Calculated properties

Within HSE, RbSmGeSe4 in P212121 (remark: 4f levels left out) is found to have a calculated band gap of 2.54 eV. When it is measured, the band gap is 2.2 eV.
tetragonal UPd5Al2 in No. 139 was studied in r²SCAN, where its permittivity at 633 nm (ε1) equals 4.8 and its permittivity at 633 nm (ε2) equals 15.